Calculated properties

formula	symmetry	system	theory	remark	result	expt.
La1 P1 S1	Pnma, #62	uniaxially strained by -1.5% along [100]	HSE06	-	computed smallest direct gap 1.311 eV; energy relative to the unstrained cell 2.328 meV/atom; uniaxial stress, positive in tension -2.119 GPa	-
KLiNb2S6	R3	+3% biaxial strain in the (10-10) plane, other dimensions held	HSE06	-	computed band gap 2.07 eV	-
Hf1 Se4 Ti1	C2/m, #12	-	SCAN+rVV10	doubtful: it includes the strain energy of another functional's geometry	formation energy -1.36 eV/atom	-
Pb1 S4 Zn3	R3m, #160	-	PET-OMAD-S (machine-learned potential)	-	formation energy -0.65 eV/atom	-
O2 Zr1	P3121, #152	constrained to the TiO2 lattice	WC	-	mean electron effective mass 1.35 m_e	-
CaSeF6	C2/m	-	r2SCAN	doubtful: two programs disagree under PBEsol	mean distance to the nearest neighbour 1.978 Å; mean distance from the Se site to its 6 nearest neighbours 1.938 Å	-
Mo4 Ni1 W1	P3m1, #156	-	EAM (force field)	-	lowest optical phonon at the zone centre (negative if imaginary) 44.09 cm⁻¹	-
Co2 Fe3 Pd1	P-3m1, #164	-	MACE-MPA-0 (machine-learned potential)	-	volume 12.5 Å³/atom	-
brownmillerite Sr2In2O5	Ima2	-0.8% biaxial strain in the (100) plane	r2SCAN	-	lattice constant a 16.03 Å; lattice constant b 6.031 Å; lattice constant c 5.800 Å; density 5.746 g/cm³; mean distance to the nearest neighbour 2.163 Å; shortest distance from In to its first shell of neighbours 2.030 Å	Sr2In2O5 (Ima2): a = 15.84, b = 6.049, c = 5.81 Å (diffraction, on the paper's own axes)
Sn1 Ti3	Pm-3m, #221	-	LDA (VWN)	-	density of states within about 0.2 eV of the Fermi level 1.532 states/eV per atom	-
EuGe2-type BaSi2	-	uniaxially strained by +0.8% along [11-20]	vdW-DF-C09	-	volume 25.2 Å³/atom	unstrained BaSi2 (P-3m1): volume = 25.20 Å³/atom (diffraction)
InGeP	P3m1	-0.75% biaxial strain in the (0001) plane	PBEsol+D3(BJ)	-	energy relative to the unstrained cell 1.326 meV/atom; mean in-plane stress, positive in tension -1.151 GPa	-
Al4 S4 Se1 Te1	Cm, #8	-	rev-vdW-DF2	-	formation energy -0.97 eV/atom	-
CdF2	Pnma	-	GW (G0W0 from HSE06)	-	computed band gap 6.24 eV	CdF2 (cubic fluorite, Fm-3m): band gap = 8.0 eV
FeNiF6	R-3	at 4 GPa	r2SCAN	-	density of states within about 0.2 eV of the Fermi level 0.225 states/eV per atom; spin polarisation near the Fermi level 100 %; largest spin moment on one atom 3.976 μB	-
Pt1 Sn2 Te8 V1	P-3m1, #164	-	r²SCAN+SOC	-	density of states within about 0.4 eV of the Fermi level 0.523 states/eV per atom; largest spin moment on one atom 2.035 μB; largest orbital moment on one atom, in size 0.047 μB	-
Cu9 Pd2 Pt1	I4/mmm, #139	I4/mmm configuration, 56% heteroatomic pairs	MACE-MPA-0 (machine-learned potential)	-	volume 12.9 Å³/atom	-
Nb2CoIrNi8	P-4m2	-1.6% uniaxial strain along [100]	optPBE-vdW	-	net magnetic moment 0.23 μB/atom	-
Cd1 Hg1 S2	Pmc21, #26	-	HSE06	-	computed band gap 1.27 eV	-
Mg1 Mo2 O4	Imma, #74	-	PBEsol	-	formation energy -1.88 eV/atom	-
Bi1 O4 Ta1	I41/amd, #141	-	HSE06	-	lattice constant a 7.450 Å; lattice constant c 6.795 Å; density 7.993 g/cm³; mean distance to the nearest neighbour 1.934 Å	Bi1 O4 Ta1 (phase not stated): density = 9.149 g/cm³ (from XRD lattice parameters)
As1 Au1 Na2 S4	Pmn21, #31	-	r2SCAN	-	density 3.968 g/cm³; mean distance to the nearest neighbour 2.375 Å; lattice constant a 7.688 Å; lattice constant b 6.930 Å; lattice constant c 7.008 Å; mean distance from the Au site to its 4 nearest neighbours 2.816 Å	-
C4 O1 Sn5	Immm, #71	(001) in-plane biaxial strain of +3%	r²SCAN-L	-	density of states within about 0.2 eV of the Fermi level 0.168 states/eV per atom	-
Cu2 Te3 Zr1	P21/m, #11	-	optPBE-vdW	-	volume 27.2 Å³/atom	-